First-principles data

TaVMo (space group Imma)
functional: DFT (PBEsol)
polycrystalline P-wave velocity: 5.490 km s⁻¹
polycrystalline transverse sound velocity: 2.733 km s⁻¹
elastic Debye temperature θ_D: 365.3 K

Hf3ZrAl2 (space group P-3m1)
functional: hybrid DFT (HSE06)
polycrystalline P-wave velocity: 4.643 km s⁻¹
polycrystalline transverse sound velocity: 2.647 km s⁻¹
elastic Debye temperature θ_D: 322.1 K

Hf2Nb4C3 (space group C2/m)
functional: DFT (r2SCAN)
polycrystalline P-wave velocity: 6.042 km s⁻¹
polycrystalline transverse sound velocity: 3.404 km s⁻¹
elastic Debye temperature θ_D: 459.9 K

Ga4PBi3 (space group P-43m)
functional: PET-OMat-S (machine-learned potential)
polycrystalline P-wave velocity: 3.229 km s⁻¹
polycrystalline transverse sound velocity: 1.779 km s⁻¹
elastic Debye temperature θ_D: 189.8 K

Ga3Al2NP4 (space group Cm)
functional: DFT (PBEsol)
polycrystalline P-wave velocity: 6.750 km s⁻¹
polycrystalline transverse sound velocity: 3.833 km s⁻¹
elastic Debye temperature θ_D: 483.3 K

HfTa2SiGe (space group Pmc2_1)
functional: DFT (PBEsol)
polycrystalline P-wave velocity: 5.197 km s⁻¹
polycrystalline transverse sound velocity: 3.022 km s⁻¹
elastic Debye temperature θ_D: 392.8 K

BeZn3Se4 (space group P-43m)
functional: AM05+U
polycrystalline P-wave velocity: 4.593 km s⁻¹
polycrystalline transverse sound velocity: 2.538 km s⁻¹
elastic Debye temperature θ_D: 307.6 K

strontium yttrium oxide (space group Fd-3m)
functional: hybrid DFT (HSE06)
polycrystalline P-wave velocity: 6.105 km s⁻¹
polycrystalline transverse sound velocity: 3.050 km s⁻¹
elastic Debye temperature θ_D: 399.2 K
experimental value: SrY2O4 (Pnma): longitudinal speed of sound = 6.175 km/s (polycrystal, 99% dense, ultrasonic pulse-echo), transverse speed of sound = 3.479 km/s (polycrystal, 99% dense, ultrasonic pulse-echo), Debye temperature = 471 K (polycrystal, 99% dense, from elastic constants, from ultrasonic speeds of sound)

Si3GeC2 (space group Cmc2_1)
functional: PET-MAD-S 1.6 (machine-learned potential)
polycrystalline P-wave velocity: 8.923 km s⁻¹
polycrystalline transverse sound velocity: 5.478 km s⁻¹
elastic Debye temperature θ_D: 762.0 K

Al3BAs3P (space group Cm)
functional: GFN1-xTB (tight binding)
polycrystalline P-wave velocity: 5.913 km s⁻¹
polycrystalline transverse sound velocity: 3.172 km s⁻¹
elastic Debye temperature θ_D: 394.4 K

Zr3Ti3CoSeS (space group P-6)
functional: DFT (PBEsol)
polycrystalline P-wave velocity: 6.220 km s⁻¹
polycrystalline transverse sound velocity: 3.493 km s⁻¹
elastic Debye temperature θ_D: 457.0 K

FeCo4Pt5 (space group Pmmm)
functional: DFT (PBEsol)
polycrystalline P-wave velocity: 5.022 km s⁻¹
polycrystalline transverse sound velocity: 2.733 km s⁻¹
elastic Debye temperature θ_D: 385.6 K